Experiment gives GaY3O6 (Cmc21) a band gap of 5.49 eV (powder, UV-visible absorption).
Q: What does mBJ give for orthorhombic GaY₃O₆ (space group Cmc2₁, no. 36)?
A: The calculated smallest direct gap is 6.064 eV.

Task: estimate the DFT-HSE06 result for Hf2Co6C (space group Fm-3m) (spins ferromagnetic).
Answer: density of states within about 0.2 eV of the Fermi level 0.204 states/eV per atom, spin polarisation near the Fermi level 59.84 % and largest spin moment on one atom 0.600 μB

Task: estimate the DFT-r2SCAN result for hexagonal InSr (space group P6₃/mmc, no. 194).
Answer: density 4.016 g/cm³, mean distance to the nearest neighbour 3.189 Å, lattice constant a 4.817 Å, lattice constant c 16.66 Å and shortest distance from In to another atom 2.781 Å

Q: What does SG4 give for C2H8CdI2N4O2 (space group P21/c)?
A: The mean electron effective mass is 0.76 m_e.